Computed values

When SrZrO3 in R-3 is calculated with DFT (PBEsol), the volume is 15 Å³ per atom. In experiments on SrZrO3 (Pnma), the volume is 13.79 Å³/atom (diffraction).

We ran r²SCAN+rVV10 on Sn2BiSbS5 in R3m and found that its volume is 26 Å³ per atom.

When CaNiSi2 in R-3m is calculated with DFT (PBEsol), the formation energy is -0.6 eV per atom.

When rhombohedral FeSnF6 in R-3 is calculated with PET-OMat-S (machine-learned potential) (remark: without LO-TO splitting), the highest zone-center phonon frequency is 562 cm⁻¹.

We ran DFT (PBEsol) on monoclinic Sr2Ca2Pb2P2BiSb in Cm and found that its lowest optical phonon at the zone centre (negative if imaginary) is 30.50 cm⁻¹.

When beta′-MoO3 in P21/c (+1% (001) biaxial strain) is calculated with DFT (PBEsol) (remark: doubtful), the mean electronic relative permittivity is 6.101 and the long-wavelength refractive index (mean over directions) is 2.470. Experimentally, unstrained MoO3 (Pnma) has an electronic permittivity of 5.31 and a refractive index of 2.3.

When tetragonal Ba2ZnCu in P4/mmm (fixed Ba2AuCu cell) is calculated with r²SCAN+D3(BJ), the theoretical band gap is 0.0 eV.

We ran MACE-MPA-0 (machine-learned potential) on tetragonal TaRu2Ag in I-4m2 and found that its shear modulus (Hill average) is 65.60 GPa, its Young's modulus (Hill average) is 178.6 GPa, its elastic constant C11 is 261.5 GPa, its elastic constant C12 is 217.3 GPa, its elastic constant C13 is 173.6 GPa and its elastic constant C33 is 282.6 GPa.

When rhombohedral AuCuBr6 in R-3 is calculated with hybrid DFT (HSE06), the formation energy is -0.1 eV per atom.

When rhombohedral Li4RaSb2 in R-3m (+1% (0001) biaxial strain) is calculated with HSEsol, the theoretical smallest direct gap is 1.618 eV, the energy relative to the unstrained cell is 1.292 meV/atom and the mean in-plane stress, positive in tension is 0.803 GPa.

When monoclinic Sr2YAlAg2Se6 in Cm is calculated with SevenNet-l3i5 (machine-learned potential), the shear modulus (Hill average) is 20.62 GPa, the Young's modulus (Hill average) is 54.48 GPa, the Poisson's ratio (Hill average) is 0.321, the longitudinal speed of sound in a polycrystal is 3.804 km/s, the transverse speed of sound in a polycrystal is 1.953 km/s and the elastic Debye temperature is 222.4 K.

When Fr2AgBiBr2Cl4 in I4/mmm is calculated with HISS, the theoretical band gap is 2.9 eV.